First-principles data

Compound  Symmetry  Method  r2SCAN-calculated gap in the absence of spin-orbit effects [eV]  experimental value
Sr7Y6SeF30  R-3  r²SCAN  5.58  -
Cu2WTe4  P-42m  r²SCAN  0.49  -
C12H19NOZn  P-1  r²SCAN  2.54  -
smirnite (Bi2O2(TeO3))  -  r²SCAN  2.52  band gap = 3.21 eV
C13H13NOSe  P-1  r²SCAN  2.57  -
PbZnSiO4  Pna2_1  r²SCAN  3.50  -
C4H16Cl6N2Sn  Pnnm  r²SCAN  3.41  -
K2GeSe2S  P-1  r²SCAN  2.35  -
RbH3As4O12  P1  r²SCAN  3.87  -
NaPb2SbBr8  P2/m  r²SCAN  2.33  -
CsKIn2Cl4  P2/m  r²SCAN  2.62  -
Bi3Al5O12  Ia-3d  r²SCAN  3.65  -
ThB2O5  C2/c  r²SCAN  5.50  -
WMo2Te4Se2  P3m1  r²SCAN  0.24  -
K2CaCeTe4  P2/m  r²SCAN  0.63  -
Fr3Sb2Cl9  P-3m1  r²SCAN  2.51  -